Computed values

compound  space group  system  theory  remark  result  measured
Cs₂InBr₃Cl₂  Cm  -  SG4  -  cell volume per atom 40 Å³ per atom  -
SrMgPdGe₂  I-4m2  -  r2SCAN  -  ΔEf -0.6 eV atom⁻¹  -
Ca2CuAl3  P63/mmc  -  SevenNet-l3i5 (machine-learned potential)  -  ΔEf -0.3 eV atom⁻¹  -
CaYSe₂  P4/mmm  -  PBEsol  -  DOS near EF (about ±0.4 eV) 0.290 states/eV per atom  -
PdNiGe  P4/nmm  Pb_{Ni}, on 1 of 8 sublattice sites  r2SCAN  -  DOS near EF (about ±0.4 eV) 0.445 states/eV per atom  -
MnGaGe  P4/nmm  Cu_{Ge}, on 1 of 8 sublattice sites  r2SCAN  doubtful  total magnetization of the cell 26.18 Bohr magnetons  -
Pd₃Pt₃Ge₈  P2/m  -  PBEsol  -  density 10.19 g/cm³; average distance from each atom to its closest neighbor 2.535 Å; a 6.830 Å; cell parameter along the b axis 3.966 Å; unit-cell edge length c 9.227 Å; conventional unit cell angle β 104.3 °  -
Ag₃AuS₂  Ibam  -  PBEsol  doubtful: it relaxed to a cell whose proportions differ from the given one's by over 8%  ΔEf 0.0 eV atom⁻¹  -
RuNi3Al4  P4/mmm  (110) surface, 4.2 Å film  r2SCAN  -  DOS near EF (about ±0.2 eV) 0.651 states/eV per atom  -
BaHOCl  Pnma  (010)-oriented surface, 11.9 Å thin film  HSE12  -  calculated bandgap energy 6.0 eV  -
CaCrP2O7  P-1  -  r2SCAN  not the ground state  maximum site-projected spin moment 3.281 Bohr magnetons  -
Ni₅Si₂  Cccm  -  HSE06  -  calculated bandgap energy 0.0 eV  -
Mn₃Co₅Ni₂  P4/mmm  (110)-oriented surface, 6.9 Å thin film  BEEF-vdW  not the ground state; doubtful: it includes the strain energy of another functional's geometry  γ_surf 1.9 J m-2  -
Ti₂ZnN MAX phase  -  -  r2SCAN  -  a 3.004 Å; unit-cell edge length c 13.31 Å; density 5.589 g/cm³; average distance from each atom to its closest neighbor 2.251 Å; smallest interatomic separation 2.067 Å  -
TiMoN  P4/nmm  -  LDA  -  DOS near EF (about ±0.2 eV) 0.623 states/eV per atom  -
β-antimony tetroxide  C2/c  (001)-oriented surface, 9.1 Å thin film  PBEsol  -  average distance from each atom to its closest neighbor 1.977 Å; distance between the top and bottom atomic planes of the slab 8.908 Å; smallest interatomic separation 1.933 Å  -
USeO₅  P2₁/m  -  HSE06+D3(BJ)  -  calculated direct band gap 4.130 eV  -
ScAl2N3  Cm  neutral N vacancy (site 1 of 6), 36-atom cell  B3LYP  -  calculated gap between the highest occupied and lowest unoccupied levels 1.688 eV; total magnetization of the cell 1 Bohr magnetons; maximum site-projected spin moment 0.156 Bohr magnetons  -
NiSiP₂  P-4m2  V_{P}⁰, 32 atoms per supercell, pure elements as reference  SOGGA  doubtful: it includes the strain energy of another functional's geometry  formation enthalpy 2.9 eV  -
In₂Al₄N₅As  P3m1  Pb_{In} (site 2 of 2), on 1 of 8 sublattice sites  MS-PBEl  doubtful  total magnetization of the cell 0.126 Bohr magnetons; maximum site-projected spin moment 0.048 Bohr magnetons  -
Cu₆Al  R-3m  (10-11)-oriented surface, 11.2 Å thin film  WC  -  WF 4.3 eV  -
Pd₂Ag₇  P-62m  -  EAM (force field)  -  cell volume per atom 17 Å³ per atom  -
YRu₂BP  Cmcm  -  optPBE-vdW  -  DOS near EF (about ±0.4 eV) 0.557 states/eV per atom  -
TiIrCoAl  F-43m  Fe_{Ir}, on 1 of 8 sublattice sites  BEEF-vdW  doubtful: the average over energy may be far from the value at the Fermi level itself, and can even change the other way  DOS spin polarization near EF 66.09 %  -
La₄As₃Se  P2/c  V_{La}⁰ (next to 4 As and 2 Se), 32 atoms per supercell  r2SCAN  -  mean outward displacement of first-shell atoms from the defect site 0.069 Å; largest displacement of a host atom 0.088 Å  -
PdTe₂ (palladium ditelluride)  P-3m1  -  r2SCAN  -  a 4.069 Å; unit-cell edge length c 5.220 Å  a = 4.037, c = 5.13 Å (X-ray diffraction)
Hf₃Zr₃GaBi₂  P-62m  -  PBEsol  -  DOS near EF (about ±0.4 eV) 0.428 states/eV per atom  -
chalcopyrite silver gallium sulfide  I-42d  B_{Ga}, 25% B doping  HSE06  -  a 5.712 Å; unit-cell edge length c 9.948 Å; mean distance between the dopant and its 4 nearest neighbours 1.956 Å; relative variation of the volume per atom -6.819 %  -
Sc₆As₂Te₃Se  C2/m  V_{Sc}⁰ (next to 2 As, 1 Se and 3 Te), 36 atoms per supercell, pure elements as reference  r²SCAN+SOC  doubtful: it includes the strain energy of another functional's geometry  formation enthalpy 1.5 eV  -
Ta₃NiS₆  P6₃22  -  LDA  -  DOS near EF (about ±0.4 eV) 0.563 states/eV per atom; DOS spin polarization near EF -0.21 %; maximum site-projected spin moment 0.405 Bohr magnetons  -
MnAuCuAl  F-43m  (110)-oriented surface, 6.5 Å thin film  LDA  -  total magnetic moment per atom 1.0 μB/atom  -
La3Cr2N6  I4/mmm  -  OFR2  doubtful  total magnetic moment per atom 0.2 μB/atom  -